Formula & Space group & measured & Method & Remark & Result \\
\hline
BaMn$_{2}$Sb$_{2}$ & I4/mmm & - & optB88-vdW & - & E$_{f}$ -0.45 eV per atom \\
NaOsO3 & Pnma & bulk modulus = 152 GPa (orthorhombic perovskite, synchrotron XRD compression to 41 GPa) & vdW-DF2 & - & incompressibility 143 GPa \\
rocksalt RbF & Fm$\bar{3}$m & volume = 22.43 Å³/atom (diffraction) & rVV10 & - & volume 22.3 Å³ per atom \\
K2Sn2S5 & C2/c & band gap = 2.36 eV (monoclinic) & r2SCAN+rVV10, corrected for spin-orbit coupling & - & calculated E$_{gap}$ 1.89 eV \\
α-Ti$_{3}$SiC$_{2}$ & - & - & B3LYP & - & net magnetic moment μ 0.00 μB/atom \\
PbHfO3 & Pbam & volume = 14.12 Å³/atom (diffraction) & LAK & - & volume 14.5 Å³ per atom \\
1T-ZrS2 & P-3m1 & static permittivity = 34.5 (CdI2 type, in the basal plane, 298 K, from oscillator fit to reflectance, infrared reflectance) & B3LYP & it relaxed far from the starting structure & static dielectric constant κ 22.7 \\
C15 ZrMo$_{2}$ & Fd$\bar{3}$m & bulk modulus = 200.4 GPa (C15, sample with 5% Mo second phase, 0.7% porosity, ultrasonic velocities) & rVV10 & - & incompressibility 187 GPa \\